AlB₂P₂Sb [P3m1] was studied in BEEF-vdW, where its calculated VBM–CBM gap equals 0.50 eV. Within sX-LDA, hexagonal delafossite CuScO₂ (+2.25% shear, axes [0001] and [11-20]) is found to have a calculated VBM–CBM gap of 4.15 eV. Experimentally, unstrained CuScO2 (phase not stated) has an optical gap of 3.3 eV. Within LDA, Ca₃BaS₄ [Cmmm] is found to have a calculated VBM–CBM gap of 2.01 eV. Cu3Ni3Sn2 [Fmmm] (-3% biaxial strain in the (100) plane) was studied in HISS+SOC, where its calculated VBM–CBM gap equals 0.00 eV. Cu₂ScMg [P4/mmm] was studied in HSE06, where its calculated VBM–CBM gap equals 0.00 eV. VCa₂O₃ [Immm] (uniaxially strained by -0.8% along [010]) was studied in HSE06, where its calculated VBM–CBM gap equals 3.56 eV. SnCa₃S₄ [P4/mmm] was studied in HISS, where its calculated VBM–CBM gap equals 0.92 eV. In₂CaO₄ [Fd-3m] (under biaxial strain of -3.6% in the (001) plane, other dimensions fixed) was studied in DD-RSH-CAM, where its calculated VBM–CBM gap equals 5.44 eV. As measured, unstrained In2CaO4 (orthorhombic, Pnma) has a band gap of 3.88 eV (powder, diffuse reflectance). YTaO4 [Cmc21] was studied in HSE06, where its calculated VBM–CBM gap equals 5.13 eV. In the lab, YTaO4 (phase not stated) shows an optical gap of 5.0 eV (luminescence excitation spectrum). GaAl4N2As3 [R3m] (+1.5% biaxial strain in the (0001) plane) was studied in PBEsol, where its calculated VBM–CBM gap equals 0.00 eV. Within HISS, PtPdTi₆ [Pm-3] is found to have a calculated VBM–CBM gap of 0.00 eV. ZnHf₄Mg [P4/mmm] was studied in HSE06, where its calculated VBM–CBM gap equals 0.00 eV. Within DD-r²SCANH, SiN₂ [Pa-3] is found to have a calculated VBM–CBM gap of 7.39 eV. Within vdW-DF2, CaSb2S3O [Cm] (on the lattice of CaIn2S3O) is found to have a calculated VBM–CBM gap of 0.89 eV. Within HISS, HgNa₂GeTeSSe₂ [P1] is found to have a calculated VBM–CBM gap of 1.56 eV. TiV2SiC4 [P3m1] (on the lattice of TiMo2SiC4) was studied in LDA, where its calculated VBM–CBM gap equals 0.00 eV. Within r²SCAN+SOC, AlW₂ [I4/mmm] (cell parameters taken from V₂Al) is found to have a calculated VBM–CBM gap of 0.00 eV. PtF₄ [Fdd2] was studied in PBEsol, where its calculated VBM–CBM gap equals 1.31 eV. La₂OTe₂ [Ibam] was studied in GW (G₀W₀@r²SCAN), where its calculated VBM–CBM gap equals 0.95 eV. Nb4PdIn [P2/m] was studied in BEEF-vdW, where its calculated VBM–CBM gap equals 0.00 eV. KMgP [P4/nmm] was studied in HSE06, where its calculated VBM–CBM gap equals 2.53 eV. Within PBEsol+DMFT, Hf2CrMn3 [R-3m] (+0.75% uniaxial strain along [1-100]) is found to have a calculated VBM–CBM gap of 0.00 eV. Within HSE03, CuNiPtHf [Pmmm] is found to have a calculated VBM–CBM gap of 0.00 eV. wakefieldite (VYO₄) (3 GPa) was studied in HSE06, where its calculated VBM–CBM gap equals 4.47 eV. Experimentally, VYO4 (I41/amd) at ambient pressure has a band gap of 3.5 eV (host of activated phosphor).